Calculated properties

[r2SCAN+D3(BJ)-ATM] C5H11NO2 (space group P21/c), at 6 GPa: volume = 6.5 Å^3/atom; vs observed: C5H11NO2 (P21/c) at ambient pressure: volume = 8.79 Å³/atom (100 K, diffraction)
[r2SCAN] 9R-ZnS (space group R3m): volume = 19.6 Å^3/atom; vs observed: ZnS (P63mc): volume = 19.81 Å³/atom (diffraction)
[vdW-DF] C2H8IN (space group C2/m): volume = 11.9 Å^3/atom
[r2SCAN+rVV10] Na2AlH5 (space group P4/mmm), (110)-plane biaxial strain: +1.2%: volume = 11.9 Å^3/atom
[HSE06] EuI2 (space group Pnma): volume = 43.4 Å^3/atom; vs observed: volume = 41.82 Å³/atom (293 K, diffraction)
[rev-vdW-DF2] Au2GeSe3 (space group Cmc2_1), (100)-plane biaxial strain: +0.75%: volume = 25.7 Å^3/atom
[HSE06] Ba2WO5 (space group Pnma): volume = 15.3 Å^3/atom
[rigid-ion Morse (force field)] Sr4Sn3O10 (space group I4/mmm), (100)-plane biaxial strain: +0.8%: volume = 14.3 Å^3/atom
[r2SCAN] WNi7 (space group P-6m2): volume = 11.1 Å^3/atom
[revTPSS] ZrTiSn2Se2 (space group P4mm): volume = 20.8 Å^3/atom
[r2SCAN] CsCrSO6 (space group P312): volume = 14.6 Å^3/atom
[r2SCAN+D3(BJ)] C9H9NO2 (space group P-1): volume = 8.8 Å^3/atom; vs observed: volume = 9.20 Å³/atom (150 K, diffraction)